DFT results

Measurements on ZnS (P63mc) find a C33 of 140 GPa (single crystal, ultrasonic), a C44 of 28.6 GPa and a Poisson's ratio of 0.31 (single crystal). Measurements on ZnS (F-43m) find a transverse speed of sound of 2.78 km/s (from the shear modulus and density). Measurements on ZnS (sphalerite, F-43m) find a longitudinal speed of sound of 5.38 km/s (isotropic polycrystal average) and a Debye temperature of 341 K (0 K).
Task: estimate the HSE result for wurtzite ZnS.
Answer: elastic constant C33 143.1 GPa, elastic constant C44 29.00 GPa, Poisson's ratio (Hill average) 0.302, longitudinal speed of sound in a polycrystal 5.448 km/s, transverse speed of sound in a polycrystal 2.901 km/s and elastic Debye temperature 355.6 K

Q: What does GGA-PBEsol give for monoclinic Al2TeSSe in Cc, monoclinic?
A: The formation energy is -0.72 eV per atom.

Task: estimate the DFT-LDA result for Ti$_4$ZnRh in P4/mmm, No. 123 (superlattice with 1/1 periodicity) (remark: doubtful: it includes the strain energy of another functional's geometry).
Answer: formation energy -0.39 eV per atom

Q: What does r²SCAN give for Zr$_2$Ti$_2$Mn$_3$Rh in P4mm, No. 99 (superlattice with 2/2 periodicity) (remark: doubtful)?
A: The volume is 16.5 Å³ per atom.

Q: What does GGA-PBEsol give for MnFeNi$_4$Si$_2$ in P4/mmm, No. 123?
A: The density is 7.687 g/cm³, the mean distance to the nearest neighbour is 2.459 Å, the lattice constant a is 3.575 Å, the lattice constant c is 6.792 Å and the mean distance from Si to its 12 nearest neighbours is 2.486 Å.

Task: estimate the r²SCAN result for RbKCu$_2$C$_4$ in P$\bar{4}$m2, No. 115 (superlattice with 1/1 periodicity).
Answer: volume 23.6 Å³ per atom

Task: estimate the r²SCAN result for La$_4$Pd$_4$CuAg in Pmmm, No. 47 (superlattice with 1/1 periodicity).
Answer: density of states within about 0.4 eV of the Fermi level 0.687 states/eV per atom

Task: estimate the TASK result for ZrNbMo$_2$Si$_2$ in Pmn2$_1$, No. 31.
Answer: density of states within about 0.4 eV of the Fermi level 0.527 states/eV per atom

Task: estimate the HSE result for Sr2MgZnN in P4/mmm.
Answer: formation energy -0.27 eV per atom

Measurements on IrO2 (P42/mnm) find a volume of 10.68 Å³/atom (diffraction).
Q: What does SevenNet-l3i5 (machine-learned potential) give for IrO$_2$ in Pa$\bar{3}$, No. 205?
A: The volume is 10.0 Å³ per atom.

Q: What does GGA-PBEsol give for LaAlY$_2$Ag$_4$ in P4/nmm, No. 129 (superlattice with 2/2 periodicity)?
A: The volume is 21.9 Å³ per atom.

Task: estimate the r2SCAN+rVV10 result for PbTlSeBr in R3m.
Answer: hole mass (harmonic mean over directions) 0.362 m_e

Task: estimate the r²SCAN result for ScTiGe in P4/nmm, No. 129.
Answer: density of states within about 0.4 eV of the Fermi level 0.779 states/eV per atom

Q: What does HISS+SOC give for Rh$_2$PtTi$_4$ in R$\bar{3}$m, No. 166?
A: The density of states within about 0.4 eV of the Fermi level is 0.756 states/eV per atom.

Task: estimate the rMS-RPBEl result for BeCu$_2$SiSe$_4$ in Amm2, No. 38.
Answer: density of states within about 0.4 eV of the Fermi level 0.159 states/eV per atom

Q: What does r²SCAN give for CsZnP in P6$_3$/mmc, No. 194?
A: The elastic Debye temperature is 264.6 K.